[PW91] ordered SrHf0.5Zr0.5O3 (P4/mmm) (remark: doubtful: it includes the strain energy of another functional's geometry): ΔH_f = -3.41 eV atom⁻¹
[PBE] HgZnGaSb2 (P2/m): ΔH_f = 0.14 eV atom⁻¹
[PBE] NbRuCo (Imma) (remark: doubtful: it includes the strain energy of another functional's geometry): ΔH_f = -0.09 eV atom⁻¹
[PBEsol] ordered Mg0.5Zn0.5GeO3 (Cm): ΔH_f = -1.77 eV atom⁻¹
[PBEsol] La2AgCuAs4 (P-4m2): ΔH_f = -0.83 eV atom⁻¹
[PBEsol] Na3PS2Se2 (Cc), P1 site ordering (remark: doubtful: the cells may differ in a second way, such as a distortion that only some of them made, so their differences needn't come from the stated change): ΔH_f = -0.82 eV atom⁻¹
[PBE] Fe5W3 (Im-3m): ΔH_f = 0.16 eV atom⁻¹
[LDA] cubic NaTaO3: ΔH_f = -2.92 eV atom⁻¹; vs experiment: NaTaO3 (orthorhombic perovskite, Pnma): formation enthalpy -1378 kJ/mol (powder, 298 K, oxide melt solution calorimetry with thermochemical cycle)
[PBE] cubic SrRuO3 (Pm-3m) (remark: doubtful: it includes the strain energy of another functional's geometry): ΔH_f = -1.74 eV atom⁻¹
[MACE-MPA-0 (machine-learned potential)] rock salt CuO: ΔH_f = -0.55 eV atom⁻¹; vs experiment: CuO (monoclinic, C2/c): formation enthalpy -157.3 kJ/mol
[PBEsol] AlB3N2Sb2 (Pmm2) (remark: doubtful: it includes the strain energy of another functional's geometry): ΔH_f = 0.24 eV atom⁻¹
[MACE-MPA-0 (machine-learned potential)] Co2PtCu (Cm): ΔH_f = 0.01 eV atom⁻¹
[LDA] CaZrC4 (P-1), P-1 order with 50% unlike pairs (remark: doubtful: it includes the strain energy of another functional's geometry): ΔH_f = 0.02 eV atom⁻¹
[PBEsol] HfW2N3 (P-3m1): ΔH_f = -0.66 eV atom⁻¹
[PBEsol] orthorhombic PtSi: ΔH_f = -0.74 eV atom⁻¹; vs experiment: formation enthalpy -120 kJ/mol (298.15 K)
[LDA] Pb2ScTaO6 (P4/mmm): ΔH_f = -2.78 eV atom⁻¹